Simulation summary

double perovskite Sr$_2$CeIrO$_6$; r2SCAN+U; density: 7.10 g/cm³; energy above competing phases: 19 meV/atom; states at Fermi level: 0.13 per eV per atom
Ti$_5$Re$_3$OsPd (Pm), (21$\bar{1}$) facet; DFT (r2SCAN); surface energy: 2.88 J/m2
BaY$_2$MgAl$_2$Hf$_2$O$_{12}$ (I$\bar{4}$2d); HSEsol; calculated least direct gap: 6.01 eV; density: 6.21 g/cm³; energy above competing phases: 91 meV/atom
InAl$_2$AsP$_2$ (Cmc2$_1$), Si on the P site; r2SCAN+rVV10, against HSE06's band edges; defect's acceptor level, above the valence-band top: 0.26 eV; defect's deepest level, from the nearer band edge: 0.26 eV; peak energy of the acceptor's emission: 1.87 eV; defect's classical barrier to capture: 5.40 eV
K$_2$MgTiO$_4$ (Pca2$_1$); DFT (r2SCAN); electronic permittivity by r2SCAN: 2.85
ScSbO3 (Pnma); DFT (r2SCAN); bulk modulus: 139 GPa
Pb$_2$Bi$_2$O$_4$Se (I4/mmm), orbitals: Bi O Pb Se; r2SCAN+rVV10; share of Pb p at the top of a free layer's filled states: 0.00 %; share of Se s at the top of a free layer's filled states: 0.00 %; share of Se p at the top of a free layer's filled states: 98 %; share of Bi s at the bottom of a free layer's empty states: 4 %; share of Bi p at the bottom of a free layer's empty states: 65 %; share of O s at the bottom of a free layer's empty states: 10 %
rutile SnO$_2$ (P4$_2$/mnm); QSGW with the vertex; band gap by QSGW with the vertex: 4.18 eV; least direct gap by QSGW with the vertex: 4.18 eV; vs measured: band gap = 3.8 eV (rutile, powder, UV-vis-NIR diffuse reflectance), band gap = 3.6 eV (tetragonal)
ordered Mg$_{0.75}$Zn$_{0.25}$O (P4/mmm); DFT (r2SCAN); volume: 9.4 Å³/atom
Nb$_3$I$_7$ (Cmce), (101) facet; r2SCAN+rVV10 (remark: perhaps lowered by a distortion); surface energy: 0.23 J/m2
Co$_8$UO$_4$(SO$_4$)$_7$ (Cmm2); r2SCAN+U; formation energy: -1.63 eV/atom
KCuHfS$_3$ (Cmcm); r2SCAN+rVV10; density: 5.01 g/cm³; energy above competing phases: -91 meV/atom; cohesive energy: 4.98 eV/atom
V$_3$Ga$_2$N (P4$_1$32); DFT (r2SCAN); shear modulus: 122 GPa; Young's modulus: 309 GPa
ZrSiSb (P4/nmm), (001) facet; the study of adsorption in HSE06 (starting from r2SCAN's structures); adsorption energy of H by HSE06: -0.23 eV
CuTe (P4/nmm); r2SCAN+rVV10; formation energy: -0.07 eV/atom; vs measured: CuTe (Pmmn): formation enthalpy = -23.19 kJ/mol (powder, 298 K, high-speed emf)
ordered Hg$_{0.25}$Zn$_{0.75}$S (I$\bar{4}$2m); hybrid DFT (HSE06); calculated least direct gap: 2.38 eV; calculated band gap with spin-orbit coupling: 2.36 eV